monoclinic LaCuSe2 (P21/c, no. 14) by HSE06 -> calculated band gap 1.73 eV
monoclinic AuAlTeS (Cc, no. 9) by HSE06 -> calculated band gap 2.28 eV
rocksalt burnt lime, no spin by r²SCAN+rVV10 -> calculated band gap 4.16 eV; vs lab value: CaO (Fm-3m): band gap 7.0 eV
orthorhombic dinickel orthosilicate (Ni2SiO4) (Pnma, no. 62) by HSE06 -> calculated band gap 5.13 eV
LiDySe2 (R-3m) by HSE06 (remark: 4f levels left out) -> calculated band gap 2.27 eV
orthorhombic sodium sulfocyanate (NaSCN) (Pnma, no. 62) by HSE06 -> calculated band gap 5.28 eV
Lu15BiO16Se8 (Cm) by r²SCANh -> calculated band gap 3.10 eV
trigonal Pb3SiO8 (P3221, no. 154) by r²SCAN -> calculated band gap 0.00 eV
triclinic Ag16Cd8RhSi7O32 (P1, no. 1) by HSE06 -> calculated band gap 1.31 eV
SrAu11Ga (C2/m) by r²SCAN -> calculated band gap 0.00 eV
CuAuIn2Te2Se2 (C2) by HSE06 -> calculated band gap 0.32 eV
hexagonal RbSr(CO3)F (P-6m2, no. 187) by HSE06 -> calculated band gap 5.96 eV
tetragonal Sc3Ir5Si2 (P4/mbm, no. 127) by r²SCAN+rVV10 -> calculated band gap 0.00 eV
triclinic CuGe12Si16As3 (P1, no. 1) by r²SCAN -> calculated band gap 0.17 eV
pyrargyrite (silver orthothioantimonite) by DD-RSH-CAM with spin-orbit coupling -> calculated band gap 1.67 eV; vs lab value: optical gap 1.93 eV (pyrargyrite, single crystal, 300 K, synthetic crystal, absorption edge)
tetragonal SmIr3P (I4mm, no. 107) by r²SCAN (remark: 4f levels left out) -> calculated band gap 0.00 eV
orthorhombic Zr3RuO (Cmcm, no. 63) by r²SCAN -> calculated band gap 0.00 eV
Sc4Mg (I4/mmm) by r²SCAN+rVV10 -> calculated band gap 0.00 eV
hexagonal CdZn4S5 (P63mc, no. 186) by DD-r²SCANH with spin-orbit coupling -> calculated band gap 3.30 eV; vs lab value: CdZn4S5 (alloy, F-43m): band gap 3.25 eV (film, 190 nm, optical absorption)
triclinic La17MnSn6O36 (P1, no. 1) by HSE06 -> calculated band gap 1.51 eV
Ba8CoNb7O28 (Cm) by HSEsol -> calculated band gap 2.33 eV
Li2Cd2O3 (C2/m) by r²SCAN -> calculated band gap 0.85 eV
tetragonal ZrCd8Sn3Ge4P16 (I-4, no. 82) by r²SCANh -> calculated band gap 1.75 eV
Bi2SiO5 (Cmc21) by DD-RSH-CAM with spin-orbit coupling -> calculated band gap 4.65 eV
Mg3Al2N4 (C2/c) by DD-r²SCANH -> calculated band gap 5.08 eV
Sr7CaTa16O48 (Cm) by r²SCANh -> calculated band gap 4.76 eV
monoclinic Sc3SiSe2 (C2/c, no. 15) by HSE06 with spin-orbit coupling -> calculated band gap 0.00 eV
Be5Te3Se2 (C2) by HSE06 -> calculated band gap 2.83 eV
AuSb7Te16F48 (P1) by HSE06 -> calculated band gap 0.61 eV
trigonal Al35NbN36 (P3m1, no. 156) by r²SCAN -> calculated band gap 1.44 eV
rhombohedral MgMnTi2O6 (R3, no. 146) by r²SCAN -> calculated band gap 1.89 eV
orthorhombic Sc2SiSe (Cmcm, no. 63) by HSE06 -> calculated band gap 0.00 eV